ZrW3N4 (Pm-3m) / DFT (r2SCAN) / volume: 10.6 Å³ per atom
layered α-AlLiO2, +0.8% (11-20) biaxial strain / DFT-PBEsol / volume: 8.2 Å³ per atom [observed: unstrained AlLiO2 (P41212): volume 10.52 Å³/atom (diffraction)]
TaAl3 (P4/mmm) / DFT-PBE / volume: 16.8 Å³ per atom [observed: TaAl3 (I4/mmm): volume 15.75 Å³/atom (293 K, diffraction)]
face-centered cubic Tc / PET-OMAD-S (machine-learned potential) / volume: 14.1 Å³ per atom [observed: Tc (P63/mmc): volume 14.30 Å³/atom (diffraction)]
NbHfCN (No. 156) / MACE-MPA-0 (machine-learned potential) / volume: 11.6 Å³ per atom
In4Sr (No. 139) / DFT-PBEsol / volume: 28.5 Å³ per atom
hexagonal TaB2, at a pressure of 6 GPa / DFT-PBEsol / volume: 8.9 Å³ per atom [observed: TaB2 (P6/mmm) at ambient pressure: volume 8.81 Å³/atom (diffraction)]
ZnO, at a pressure of 8 GPa / PET-OMAD-S (machine-learned potential) / volume: 11.2 Å³ per atom [observed: ZnO (P63mc) at ambient pressure: volume 11.90 Å³/atom (293 K, diffraction)]
SnAgPd2 (No. 187) / PET-OMat-S (machine-learned potential) / volume: 20.0 Å³ per atom
Al2IrRh (No. 123) / DFT-PBE / volume: 13.6 Å³ per atom
WTaGe2Si2 (P4/mmm) / optB88-vdW / volume: 15.3 Å³ per atom
δ′-NbN, +2% (0001) biaxial strain / DFT (r2SCAN) / volume: 11.0 Å³ per atom [observed: unstrained NbN (P63/mmc): volume 10.55 Å³/atom (diffraction)]
Ni2Ta (No. 139), +2% uniaxial strain parallel to [110] / PET-MAD-S 1.6 (machine-learned potential) / volume: 13.1 Å³ per atom [observed: unstrained Ni2Ta (I4/mmm): volume 13.11 Å³/atom (diffraction)]
L12 PtPd3 / DFT-PBEsol / volume: 14.6 Å³ per atom
Ga2AlNAs2 (I-4m2) / PET-OMAD-S+D3(BJ) (machine-learned potential) / volume: 17.9 Å³ per atom
InNaSe2 (No. 166), +3.6% (0001) biaxial strain / PET-MAD-S 1.6+D3(BJ) (machine-learned potential) / volume: 24.5 Å³ per atom [observed: unstrained InNaSe2 (R-3m): volume 23.79 Å³/atom (diffraction)]
Pd2Hf (No. 139) / DFT-PBEsol / volume: 16.4 Å³ per atom
BiAgCs2Br6 double perovskite, at a pressure of 1.5 GPa / DFT (r2SCAN) / volume: 34.6 Å³ per atom
ordered Ga0.5Al0.5Sb (No. 115) / DFT-PBEsol / volume: 29.0 Å³ per atom
InP, +2% (111) biaxial strain / DFT (LDA) / volume: 25.6 Å³ per atom [observed: unstrained InP (F-43m): volume 25.27 Å³/atom (diffraction)]
Au, +2% (001) biaxial strain / DFT (r2SCAN) / volume: 17.6 Å³ per atom [observed: unstrained Au (Fm-3m): volume 16.88 Å³/atom (293 K, diffraction)]
ordered Si0.5Sn0.5 (No. 44) / DFT-PBE / volume: 29.7 Å³ per atom
B2 PdMg / optB86b-vdW / volume: 15.7 Å³ per atom [observed: volume 15.19 Å³/atom (diffraction)]
zinc-blende BP (F-43m), +2.4% uniaxial strain along [111] / DFT-PBE / volume: 12.0 Å³ per atom [observed: unstrained BP (F-43m): volume 11.68 Å³/atom (diffraction)]